{"formula": "HfSi", "sg": "Cmcm", "xc": "revTPSS", "near-Fermi-level density of states (DOS, window half-width ≈ 0.4 eV) [states/eV per atom]": 0.370}
{"formula": "AlNbAs2Cl2", "sg": "P2/m, #10", "xc": "LDA", "near-Fermi-level density of states (DOS, window half-width ≈ 0.2 eV) [states/eV per atom]": 0.410}
{"formula": "ZrVSe4", "sg": "Pc, #7", "case": "-2.4% (001) biaxial strain", "xc": "PBEsol", "near-Fermi-level density of states (DOS, window half-width ≈ 0.4 eV) [states/eV per atom]": 0.365, "degree of spin polarisation around EF [%]": 66.66, "max. atomic spin moment ms [Bohr magnetons]": 1.110, "strain energy [meV atom⁻¹]": 9.541, "avg. in-plane stress (+ = tension) [GPa]": -3.015}
{"formula": "V2Te3S", "case": "sheet", "xc": "rSCAN", "remark": "doubtful: the result may have an error that comes from the set-up or the analysis", "ionization potential [eV]": 4.8}
{"formula": "WCo2Ni2Si7", "sg": "R3m, #160", "case": "+1% (0001) biaxial strain, out-of-plane dimension fixed", "xc": "SevenNet-l3i5 (machine-learned potential)", "strain energy [meV atom⁻¹]": 2.872, "avg. in-plane stress (+ = tension) [GPa]": 3.356}
{"formula": "gamma-TiAl", "sg": "P4/mmm", "measured": "TiAl (γ, P4/mmm): Poisson's ratio 0.238", "xc": "EAM (force field)", "C44 [GPa]": 27.49, "Poisson's ratio (Voigt–Reuss–Hill average)": 0.355, "isotropic aggregate VP [km s⁻¹]": 5.293, "isotropic aggregate VS [km s⁻¹]": 2.511, "θD from elastic constants [K]": 324.7}
{"formula": "ordered In0.75Ga0.25P0.5As0.5", "sg": "Cm, #8", "case": "+1% uniaxial strain parallel to [010]", "xc": "HSE06@PBE", "theoretical direct gap Eg,dir [eV]": 0.825}
{"formula": "ordered ZnSi0.5Ge0.5N2", "sg": "Pc, #7", "xc": "LDA", "theoretical direct gap Eg,dir [eV]": 2.995}
{"formula": "LiCo2O4", "sg": "Imma, #74", "xc": "HSE03", "net magnetization [Bohr magnetons per atom]": 0.0}
{"formula": "olivine lithium iron(II) phosphate", "measured": "volume 10.39 Å³/atom (293 K, diffraction)", "xc": "PET-OMat-S (machine-learned potential)", "remark": "not the ground state", "volume per atom [Å³ per atom]": 11}
{"formula": "ordered Mg0.5Zn0.5WO4", "sg": "P2, #3", "case": "-2% (001) biaxial strain", "xc": "MACE-MPA-0 (machine-learned potential)", "volume per atom [Å³ per atom]": 11}
{"formula": "BiMn2ScO6", "sg": "R3, #146", "case": "-2.4% (0001) biaxial strain, out-of-plane dimension fixed", "xc": "LDA", "max. atomic spin moment ms [Bohr magnetons]": 4.208}
{"formula": "Lu6AuCd", "sg": "Pm-3, #200", "case": "pressurized to 6 GPa", "xc": "PBE", "near-Fermi-level density of states (DOS, window half-width ≈ 0.2 eV) [states/eV per atom]": 1.119}
{"formula": "ordered In0.5Ga0.5As0.5Sb0.5", "sg": "R3m, #160", "case": "+1.5% (0001) biaxial strain, out-of-plane dimension fixed", "xc": "PET-OMat-S (machine-learned potential)", "strain energy [meV atom⁻¹]": 4.727, "avg. in-plane stress (+ = tension) [GPa]": 1.628}
{"formula": "ordered Sc0.25Al0.25Ga0.5N", "sg": "Pm, #6", "xc": "PET-OMat-S+D3(BJ) (machine-learned potential)", "bulk modulus [GPa]": 169}
{"formula": "WMo2S4Se2", "sg": "Cm", "case": "+1.5% uniaxial strain along [010], other dimensions held", "xc": "PBE+D3(BJ)", "directional harmonic mean hole mass ⟨1/mh*⟩⁻¹ [m₀]": 0.711, "strain energy [meV atom⁻¹]": 2.538, "uniaxial tensile stress (negative in compression) [GPa]": 3.136}
{"formula": "KCrS2", "sg": "R-3m", "measured": "ordered moment 3.04 μB (powder, for Cr, neutron diffraction)", "xc": "TASK", "max. atomic spin moment ms [Bohr magnetons]": 3.105}
{"formula": "SiO2", "sg": "P6222", "case": "+2% biaxial strain in the (11-20) plane, other dimensions held", "xc": "PBE", "remark": "doubtful", "directional harmonic mean hole mass ⟨1/mh*⟩⁻¹ [m₀]": 2.855}
{"formula": "NiPd", "sg": "C2/m, #12", "xc": "PET-OMat-S (machine-learned potential)", "lowest ω_opt(Γ) (< 0 if imaginary) [cm⁻¹]": 96.54}
{"formula": "NbZrTiO6", "sg": "P3m1", "xc": "SevenNet-0 (machine-learned potential)", "volume per atom [Å³ per atom]": 10}
{"formula": "ordered Mg0.5Cd0.5GeO3", "sg": "R3, #146", "xc": "HSE06", "theoretical band-gap energy [eV]": 4.0}
{"formula": "BaCaOSe", "sg": "P4/mmm, #123", "case": "pressurized to 1.5 GPa", "xc": "PBE", "volume per atom [Å³ per atom]": 25}
{"formula": "CsCdAs3O6", "sg": "R3, #146", "xc": "MACE-MPA-0+D3(BJ) (machine-learned potential)", "C44 [GPa]": 12.79, "Poisson's ratio (Voigt–Reuss–Hill average)": 0.362, "isotropic aggregate VP [km s⁻¹]": 2.650, "isotropic aggregate VS [km s⁻¹]": 1.232, "θD from elastic constants [K]": 151.2}
{"formula": "ordered InGa0.5Al0.5S3", "sg": "R3, #146", "case": "R3 atomic arrangement with 50% mixed pairs", "xc": "PW91", "remark": "doubtful: it includes the strain energy of another functional's geometry", "heat of formation [eV per atom]": -0.7}
{"formula": "TiMo3Te8", "sg": "P-6m2, #187", "xc": "PET-OMat-S (machine-learned potential)", "remark": "doubtful: it includes the strain energy of another functional's geometry", "heat of formation [eV per atom]": -0.3}
{"formula": "WO2Br2", "sg": "Pmma", "case": "+0.5% uniaxial strain along [100]", "xc": "rev-vdW-DF2", "remark": "doubtful", "me* [m₀]": 0.37}
{"formula": "β-tritin tetranitride", "sg": "P63/m, #176", "xc": "PBEsol", "volume per atom [Å³ per atom]": 17}
{"formula": "Cu7Zn", "sg": "P2/m, #10", "case": "-0.8% (001) biaxial strain", "xc": "PBE", "density of states at the Fermi energy [states/eV per atom]": 0.285, "strain energy [meV atom⁻¹]": 1.420, "avg. in-plane stress (+ = tension) [GPa]": -2.150}
{"formula": "AlBSb2", "sg": "R3m, #160", "case": "+1.5% (0001) biaxial strain", "xc": "r2SCAN", "volume per atom [Å³ per atom]": 24}
{"formula": "TiN", "sg": "F-43m", "measured": "TiN (Fm-3m): volume 9.49 Å³/atom (diffraction)", "xc": "PET-OMat-S (machine-learned potential)", "volume per atom [Å³ per atom]": 12}
{"formula": "Mn2Co3Ni3", "sg": "Pmm2, #25", "xc": "r2SCAN", "remark": "doubtful: it relaxed to a cell whose proportions differ from the given one's by over 8%", "volume per atom [Å³ per atom]": 11}
{"formula": "CaF2", "sg": "Fm-3m", "measured": "shear modulus 42.5 GPa (fluorite), Young's modulus 110 GPa (295.5 K, Hill average of single-crystal constants), C11 164.4 GPa (cubic, single crystal, 298 K), C12 44.8 GPa (single crystal), C44 33.83 GPa (single crystal)", "xc": "BLYP", "G_VRH [GPa]": 36.22, "Young's modulus (Voigt–Reuss–Hill average) [GPa]": 93.29, "C11 [GPa]": 146.2, "C12 [GPa]": 36.85, "C44 [GPa]": 27.32}